Simulation summary

wurtzite CdO, -1% uniaxial strain along [1-100]; MACE-MPA-0 (machine-learned potential) (remark: without LO-TO splitting); highest-frequency Γ mode without LO–TO splitting 426 cm-1; vs measured: unstrained CdO (rocksalt, Fm-3m): highest zone-centre phonon 262 cm⁻¹ (infrared measurements)